Simulation summary

## Cu2SO3 in P21/c, +0.8% (010) biaxial strain
r2SCAN results
theoretical band gap: 2.02 eV

## gray As in R-3m, -2.4% biaxial strain in the (0001) plane
r2SCAN+D3(BJ) results
remark: without LO-TO splitting
top optical phonon: 277 cm⁻¹
measured: As (R-3m): highest zone-centre phonon 256 cm⁻¹ (at room temperature, by Raman spectroscopy, on a single crystal)

## RbAs4N3O6 in P6/mmm
HSE06+D3(BJ) results
theoretical smallest direct gap: 4.483 eV
hole mass (harmonic mean over directions): 1.879 m_e
median energy of the optical transitions: 8.711 eV

## Ir3Ag2Cu2 in I4mm
optB88-vdW results
energy of formation: 0.19 eV per atom

## WRu2Ga in P4/mmm
MACE-MPA-0 (machine-learned potential) results
volume: 14.4 Å³ per atom

## MnAl in Pm-3m, +1.5% [111] uniaxial strain
PBEsol+SOC results
density of states within about 0.2 eV of the Fermi level: 1.052 states/eV per atom
largest spin moment on one atom: 1.855 μB
largest orbital moment on one atom, in size: 0.040 μB
measured: unstrained MnAl (τ, P4/mmm): ordered moment 1.94 μB (for Mn)

## Cs3RbOI2 in Immm, in the Cs3RbOBr2 lattice
DSH results
theoretical smallest direct gap: 3.784 eV

## chalcopyrite MgSiP2 in I-42d, +0.5% [100] uniaxial strain
DD-PBE0 results
theoretical smallest direct gap: 1.894 eV
median energy of the optical transitions: 5.325 eV
measured: unstrained MgSiP2 (chalcopyrite, I-42d): band gap 2.34 eV (UV-vis-NIR transmittance)

## Mg2AlSbN4 in Pmn21
GW (G0W0 from PBEsol) results
theoretical band gap: 3.22 eV

## CdSbO2F in P21/m, -1% [010] uniaxial strain
HSEsol results
theoretical band gap: 2.99 eV

## VCuCd2 in P4/mmm, in the VCuGa2 lattice
r2SCAN results
remark: doubtful: a control may not isolate what it is meant to, or may not be quite as described
elastic constant C44: 159.6 GPa

## CuNbO3 in P21/c, +1% (001) biaxial strain
HSE06 results
onset of strong absorption (10 per μm): 2.276 eV
reflectance at 589 nm: 29.52 %
refractive index at 589 nm: 3.375
extinction coefficient at 589 nm: 0.111
refractive index at 193 nm: 2.608
extinction coefficient at 193 nm: 1.205

## TiMn2B4 in Immm
PBEsol results
density of states within about 0.2 eV of the Fermi level: 0.444 states/eV per atom
spin polarisation near the Fermi level: 27.04 %
largest spin moment on one atom: 1.863 μB

## BaZrP2 in P4/nmm
r2SCAN results
volume: 28.8 Å³ per atom

## In2AgAu3Sn3 in P3m1
r2SCAN+rVV10 results
energy of formation: -0.16 eV per atom

## Sc3TiSn2N2 in P3m1, -0.8% (0001) biaxial strain
r2SCAN results
lattice constant a: 3.220 Å
lattice constant c: 14.28 Å
density: 5.803 g/cm³
mean distance to the nearest neighbour: 2.393 Å
shortest distance from N to its first shell of neighbours: 2.147 Å
longest distance from N to its first shell of neighbours: 2.216 Å